DFT results

PBEsol+D3(BJ) predicts that a Se-on-Ga substitution (Se_Ga) in ZnGa₂O₄ spinel (1 out of 8) (remark: doubtful: it includes the strain energy of another functional's geometry) has a substitution energy E_sub of 6.29 eV.
PBEsol predicts that ordered Hg₀.₅Zn₀.₅Te (I4̄2d) has a volume of 31.0 Å3/atom.
HSE06 gives 2H-Ge a calculated largest spacing between adjacent energy levels near the Fermi level of 0.491 eV and a calculated E_LUMO − E_HOMO of 0.491 eV.
r2SCAN predicts that a Nb-on-Re substitution (Nb_Re) in Li₂ReO₃ (R3̄c) (1 out of 8) has a cell parameter a of 4.988 Å, a length of lattice vector c of 14.87 Å, a mean dopant–neighbour distance over the 6 closest atoms of 2.016 Å and a lattice volume change on a per-atom basis of 0.357 %.
HISS predicts that a Co-on-Ni substitution (Co_Ni) (5-fold site) in La₂PtNi₃As₄ (C222) (1 out of 9) has a DOS within ~0.4 eV of EF of 0.312 states/eV per atom.
r2SCAN+D3(BJ)-ATM predicts that Zr₂TiVN₄ (R3m) has a DOS within ~0.2 eV of EF of 0.465 states/eV per atom.
LDA gives a MgRuGa(1 1 0) slab (I4mm) (13.5 Å thick) (remark: doubtful: it includes the strain energy of another functional's geometry) a specific surface energy of 1.71 J/m^2.
HSE06 predicts that FrLuO₂ (P6₃/mmc) has a calculated largest spacing between adjacent energy levels near the Fermi level of 3.857 eV and a calculated E_LUMO − E_HOMO of 3.857 eV.
r2SCAN+D3(BJ)-ATM predicts that a Sc-on-Cu substitution (Sc_Cu) in stannite-type Cu₂ZnSnSe₄ (1 out of 10) has a calculated largest spacing between adjacent energy levels near the Fermi level of 0.201 eV and a calculated E_LUMO − E_HOMO of 0.000 eV. Experiment gives undoped Cu2ZnSnSe4 (I-4) a band gap of 1.0 eV.
mBEEF gives a HfSn₂GeO₈(0 0 1) slab (Immm) (10.0 Å thick) an EA of 5.93 eV.
PBEsol gives a Br-on-Te substitution (Br_Te) (next to 1 Pd, 2 Pt and 1 Se) in PtPdTe₂Se₂ (Pc) (1 out of 8) (remark: doubtful) a substitution energy E_sub of 0.34 eV.
HSE06+D3(BJ) predicts that a sheet of Zr2TiS4Se2 (Cm) (2 layers) has a calculated energy gap of 1.15 eV.